First-principles data

Crystal & Space group & Case & Theory & Remark & Top optical phonon [cm-1] & observed \\
\hline
HfNi4Sn & F-43m & - & PET-OMat-S (machine-learned potential) & without LO-TO splitting & 350 & - \\
ordered AlAs0.5Sb0.5 & No. 156 & -3% biaxial strain in the (0001) plane & PBEsol & without LO-TO splitting & 369 & - \\
monoclinic Ag3O4V & - & -2.25% biaxial strain in the (001) plane, other dimensions held & r2SCAN & without LO-TO splitting & 833 & unstrained Ag3O4V (C2/c): highest zone-centre phonon 822 cm⁻¹ (powder, 295 K, Raman spectroscopy) \\
BiBr3CuRb4 & No. 187 & - & PET-OMat-S (machine-learned potential) & without LO-TO splitting & 327 & - \\